With PET-OMAD-S (machine-learned potential), we obtain for rocksalt CsCl (Fm3̄m) a bulk modulus K of 15 GPa. Experiment gives CsCl (Pm-3m) a bulk modulus of 18.3 GPa (single crystal, 293 K, from single-crystal elastic constants).

With PBEsol, we obtain for D022 Al₃Nb a heat of formation of -0.4 eV per atom.

With r2SCAN, we obtain for tetragonal Ru₂RhTa (P4/mmm) an atomic volume of 14 Å³/atom.

With PET-OMat-S (machine-learned potential), we obtain for orthorhombic In₃NP₂ (Imm2) an atomic volume of 22 Å³/atom.

With PBEsol, we obtain for cubic VNb (Pm3̄m) an atomic volume of 15 Å³/atom.

Calculations on cubic Cu (Fm3̄m) (ε_biax = +1.6% in the (001) plane) with PBEsol yield an atomic volume of 11 Å³/atom. Measurements on unstrained Cu (Fm-3m) find a volume of 11.81 Å³/atom (diffraction).

With r2SCAN, we obtain for PbNb2O6 (P-31m) a hole effective mass (harmonic mean over directions) of 0.648 m₀.

With PET-MAD-S 1.6 (machine-learned potential), we obtain for rhombohedral CuScO₂ (ε_biax = +2% in the (101̄0) plane) a directionally averaged lattice thermal conductivity κL at 300 K of 21.20 W/m·K, a lattice thermal conductivity perpendicular to the c axis at 300 K of 16.11 W/m·K, a lattice thermal conductivity κL along c at 300 K of 31.38 W/m·K and a Tr(κL)/3 at 300 K with zero isotopic mass variance of 21.59 W/m·K.

Calculations on wurtzite SiC (ε_biax = -0.8% in the (112̄0) plane) with PBE0 yield a calculated E_gap of 3.9 eV. In experiments on unstrained SiC (2H, P63mc), the band gap is 3.2 eV.

Calculations on white tin (Sn) with r2SCAN yield a DOS near EF (about ±0.2 eV) of 0.448 states/eV per atom, a mean magnitude of the group velocity on the Fermi surface of 13.29 10⁵ m/s, a Drude plasma energy ħω_p averaged over directions of 9.092 eV, a ħω_p,ab of 9.348 eV, a free-carrier plasma energy in the c direction of 8.555 eV and an orientation-averaged ρλ product of 8.622 10⁻¹⁶ Ω m².

Calculations on cubic Ni₂MgSb (Fm3̄m) with LDA yield a bulk modulus K of 141 GPa.

With PBEsol, we obtain for hexagonal Al₃Ag (P6₃/mmc) (lattice parameters set to IrAl₃ values) a DOS near EF (about ±0.2 eV) of 0.404 states/eV per atom.